Crystal & Space group & System & Method & Result & measured \\
\hline
ordered Mg$_{0.25}$Zn$_{0.75}$Sn$_{0.5}$Si$_{0.5}$O$_{3}$ & R3, #146 & - & DFT (PBEsol) & excess enthalpy over a mechanical mixture of R3 Zn$_{2}$SnSiO$_{6}$ and R3 Mg$_{2}$SnSiO$_{6}$ -2.038 meV/atom & - \\
ordered Ge$_{0.625}$Si$_{0.375}$ & P3m1, #156 & neutral germanium-site vacancy (site 2 of 5), in the silicon-rich limit, using a cell of 32 atoms & MACE-MPA-0 (machine-learned potential) & E$_{form}$ 2.5 eV & - \\
Ruddlesden-Popper Ba2SnO4 & I4/mmm & (001) surface, 6.6 Å film & DFT-LDA & theoretical energy gap 2.5 eV & - \\
ordered WSe$_{1.5}$S$_{0.5}$ & Cm, #8 & ultrathin sheet, 1L nanosheet & r²SCAN+D3(BJ) & theoretical energy gap 1.7 eV & - \\
Sr$_{2}$BN$_{2}$Br & R-3m, #166 & neutral strontium-site vacancy, simulation box of 24 atoms & HSE06@PBE & theoretical largest energy gap near the Fermi level 2.345 eV; theoretical gap between the highest occupied and lowest unoccupied levels 1.024 eV; total magnetic moment per cell 2 μ_B; maximum spin magnetic moment on a single atom 0.162 μ_B & - \\
InIr$_{4}$Fe$_{3}$ & Pmmm, #47 & - & r2SCAN meta-GGA & net magnetic moment μ 1.7 Bohr magnetons per atom & - \\
TeSeO6 & C2 & sheet, 2 layers & PBE+D3(BJ) & energy of cleavage 0.2 J m⁻² & - \\
ordered In$_{2}$Te$_{1.5}$S$_{1.5}$ & P1, #1 & - & DFT (PBEsol) & bulk modulus B$_{0}$ 22 GPa & - \\
W & Im-3m & - & DFT (PBEsol) & DOS within ~0.4 eV of E$_{F}$ 0.484 states/eV per atom; polarization-averaged intraband plasma energy 7.489 eV; bulk resistivity × MFP, directional mean 8.371 10⁻¹⁶ Ω m² & plasma energy 6.2 eV (295 K, Drude fit); W (Im-3m): product of resistivity and mean free path 10.1 10⁻¹⁶ Ω m² (film, by Fuchs' model, Fuchs-Sondheimer fit of resistivity against thickness) \\
GaPd$_{2}$Sb & - & (100)-cut slab, ca. 7 Å thick, in the ordered crystal's own setting & DFT (PBE) & vacuum work function 4.5 eV & - \\
ordered LiTa$_{0.5}$Nb$_{0.5}$O$_{3}$ & R3, #146 & neutral lithium-on-tantalum antisite defect, 40-atom cell, chemical potentials of the pure elements & DFT (PBE) & E$_{form}$ 13.2 eV & - \\
YTaO4 & P21/c & - & DFT (PBE) & hole conductivity effective mass (directional harmonic mean) 3.384 m0 & - \\